First-principles data

We ran r2SCAN on ordered Na2S0.5Se0.5 (Amm2) and found that its electron effective mass is 0.24 mₑ.

We ran PET-OMAD-S+D3(BJ) (machine-learned potential) on GaInSeTe (R3m) and found that its c44 is 15.77 GPa.

We ran PBE on α-quartz SiO2 (-2.4% [0001] uniaxial strain) and found that its average Poisson strain is 0.293 %.

We ran PBEsol on SnHfS4 (Cmmm) and found that its a is 8.457 angstrom, its lattice parameter b is 8.591 angstrom, its c-axis lattice parameter is 3.724 angstrom, its crystal density is 5.223 g cm⁻³, its mean NN distance is 2.501 angstrom and its shortest S–neighbor distance in the first coordination shell is 2.496 angstrom.

We ran PBE on a 2D form of PtSe2 (under an in-plane biaxial strain of +1%) and found that its mean NN distance is 2.536 angstrom, its out-of-plane distance between the outermost atoms is 2.576 angstrom, its shortest Pt–neighbor distance in the first coordination shell is 2.536 angstrom and its longest center-to-vertex distance in the Pt coordination polyhedron is 2.536 angstrom.

We ran PBE+D3(BJ) on ordered W0.25Mo0.75S2 (Cm) (+1.5% strain along [001], no Poisson relaxation) and found that its mean NN distance is 2.404 angstrom, its shortest S–neighbor distance in the first coordination shell is 2.402 angstrom and its longest center-to-vertex distance in the S coordination polyhedron is 2.421 angstrom.

When ordered In0.5Al1.5O3 (Cm) (+2.4% (010) biaxial strain) is calculated with r2SCAN, the longest center-to-vertex distance in the O coordination polyhedron is 2.194 angstrom and the strain perpendicular to the (010) plane is -1.217 %.

When Ti6Nb2Si7Ge (Pmmm) (at 6 gigapascals) is calculated with PBEsol, the DOS near EF (about ±0.4 eV) is 0.570 states/eV per atom.

When ordered ZnSe0.5Te0.5 (P3m1) (+3% [0001] uniaxial strain) is calculated with PBE+D3(BJ), the ΔE vs. the undeformed cell is 6.443 meV atom⁻¹ and the σ (uniaxial, tension positive) is 2.780 GPa.

When CaCu5-type Ni5La (P6/mmm) is calculated with PBEsol, the total magnetic moment per atom is 0.22 μ_B/atom.

When wurtzite InN (P63mc) (-0.75% uniaxial strain along [1-100]) is calculated with PET-OMat-S (machine-learned potential), the volume per atom is 16.0 Å³/atom. In experiments on unstrained InN (P63mc), the volume is 15.39 Å³/atom (diffraction).

When rutile TiO2 (P42/mnm) (+1.2% biaxial strain in the (001) plane) is calculated with PET-OMat-S (machine-learned potential), the volume per atom is 10.9 Å³/atom. Experimentally, unstrained TiO2 (P42/mnm) has a volume of 10.39 Å³/atom (300 K, diffraction).

We ran PBEsol on O3-NaCrO2 (R-3m) (-2% uniaxial strain along [1-100]) (remark: not the ground state) and found that its average Poisson strain is 0.483 %.

We ran MACE-MPA-0 (machine-learned potential) on HfLuNO2 (Pmma) and found that its E_f is -2.53 eV per atom.

We ran PBEsol on SrCaGa2H2F8 (I4/mmm) (+2% biaxial strain in the (100) plane, other dimensions held) and found that its theoretical electronic band gap is 4.30 eV.

When AlIrRuTi (P4mm) (+3% strain along [001], no Poisson relaxation) is calculated with PET-MAD-S 1.6 (machine-learned potential), the ΔE vs. the undeformed cell is 14.90 meV atom⁻¹ and the σ (uniaxial, tension positive) is 10.69 GPa.

When ZrAl3 (I4/mmm) (on the lattice of TiAl3) is calculated with LDA, the DOS near EF (about ±0.2 eV) is 0.331 states/eV per atom and the mean Fermi speed is 5.827 10⁵ m/s.

When Zn2HgCdSe4 (P3m1) (+3% (0001) biaxial strain) is calculated with Stillinger-Weber (force field), the volume per atom is 26.1 Å³/atom.

When MgLi2In (Fm-3m) is calculated with PBEsol, the DOS near EF (about ±0.2 eV) is 0.302 states/eV per atom, the mean Fermi speed is 10.01 10⁵ m/s, the free-carrier plasma energy averaged over all directions is 6.626 eV and the directionally averaged resistivity–mean free path product is 11.32 10⁻¹⁶ Ω m².

We ran PBEsol on sinoite (Si2N2O) (+2% [001] uniaxial strain) and found that its harmonic average of the effective mass of holes over crystal directions is 2.263 mₑ, its ΔE vs. the undeformed cell is 4.306 meV atom⁻¹ and its σ (uniaxial, tension positive) is 5.987 GPa.

When NiCdO2 (R-3m) (-1.2% (0001) biaxial strain) is calculated with PBE, the largest single-site spin moment (m_max) is 1.501 Bohr magnetons, the ΔE vs. the undeformed cell is 2.243 meV atom⁻¹ and the mean in-plane normal stress in the tension-positive convention is -2.515 GPa.

When ordered Hf0.6Zr0.4N (R-3m) (at 8 gigapascals) is calculated with PET-OMAD-S (machine-learned potential), the volume per atom is 11.2 Å³/atom.

When ordered AlAs0.5Sb0.5 (R3m) is calculated with LDA, the E_f is -0.27 eV per atom.

We ran PBE on LaPtSi (I41md) and found that its volume per atom is 22.3 Å³/atom.